LDA gives open-framework Si (Si24) (space group Cmcm) a bulk modulus B0 of 84 GPa. In the lab, Si (Cmcm) shows a bulk modulus of 91 GPa (powder, synchrotron X-ray diffraction in a diamond anvil cell).